Simulation summary

formula & space group & case & theory & remark & result & measured \\
\hline
wurtzite AlN & P63mc & -1.5% uniaxial strain along [11-20] & GW (G0W0@PBE) & - & calculated lowest direct band-gap energy E_dir 5.898 eV & unstrained AlN (2H, P63mc): band gap = 6.2 eV (direct) \\
CuAlAsBr & I212121 & +1.6% (001) biaxial strain & PBE0 & - & calculated lowest direct band-gap energy E_dir 2.854 eV & - \\
bismuth manganite & R3 & - & PET-OMat-S (machine-learned potential) & not the ground state & atomic volume 12.9 A^3/atom & - \\
Sb2Pb2O7 & Fd-3m & uniaxial ε_[110] = +2%, ε⊥ = 0 & DFT-PBE & - & calculated E_gap 0.00 eV & - \\
Al5PAs4 & R3m & -1% biaxial strain in the (0001) plane & GFN1-xTB (tight binding) & - & strain energy per atom 1.891 meV/atom; mean in-plane stress σ∥ (positive = tensile) -1.421 GPa & - \\
wurtzite AlAs & P63mc & on the lattice of GaAs & DFT-PBE & without LO-TO splitting & highest-frequency Γ mode without LO–TO splitting 346 cm⁻¹ & unstrained AlAs (zinc blende, F-43m): highest zone-centre phonon = 363 cm⁻¹ (Raman) \\
HgZn2SeTe2 & P3m1 & at 2 GPa & DFT-PBEsol & - & calculated E_gap 0.00 eV & - \\
Au2PbPSb & Amm2 & - & DFT-PBEsol & - & average DOS within approximately ±0.2 eV of the Fermi level 0.357 states/eV per atom & - \\
indium gallium aluminum nitride (In2GaAlN4) & Fmm2 & - & PET-OMat-S (machine-learned potential) & - & atomic volume 13.5 A^3/atom & - \\
indium gallium aluminum phosphide (In2GaAl2P5) & Cm & - & AM05 & - & mh* (harmonic average over directions) 0.246 m_e & - \\
Nb2W3 & Fmmm & +1.5% biaxial strain in the (001) plane & DFT-PBEsol & - & lattice constant a 3.238 angstrom; cell parameter along the b axis 4.570 angstrom; unit-cell parameter c 22.34 angstrom; mass density 14.81 g/cc; ⟨dNN⟩ 2.741 angstrom; minimum first-shell distance around W 2.694 angstrom & - \\
MoGe2 & Pnma & +3% uniaxial strain along [001] & WC & - & average DOS within approximately ±0.4 eV of the Fermi level 0.166 states/eV per atom & - \\
NaCl-type ytterbium monoselenide & - & - & r²SCAN0 & - & calculated E_gap 1.98 eV & optical gap = 1.5 eV (optical absorption) \\
hafnium titanium oxide (Hf2TiO6) & I4/mmm & - & DFT-PBE & doubtful: it includes the strain energy of another functional's geometry & formation enthalpy -3.32 eV/atom & - \\
HZO & P-4m2 & uniaxial [001] strain of +1.6% & SCAN & - & calculated lowest direct band-gap energy E_dir 5.003 eV & - \\
gallium indium nitride (Ga2InN3) & Immm & - & SevenNet-0+D3(BJ) (machine-learned potential) & - & shear modulus (VRH average) 89.77 GPa; Young's modulus (Voigt–Reuss–Hill average) 235.0 GPa; Poisson's ratio from the Hill-averaged bulk and shear moduli 0.309; longitudinal sound speed in the polycrystalline material 6.534 km/s; S-wave velocity of the polycrystalline material 3.437 km/s; ΘD (elastic) 517.8 K & - \\